DFT results

1. BN [F-43m]: PBEsol+D3(BJ) volume per atom 6 Å³/atom; vs experimental value: volume 5.91 Å³/atom (diffraction)
2. Mn1 Sn4 [Fmmm]: PET-OMat-S (machine-learned potential) volume per atom 25 Å³/atom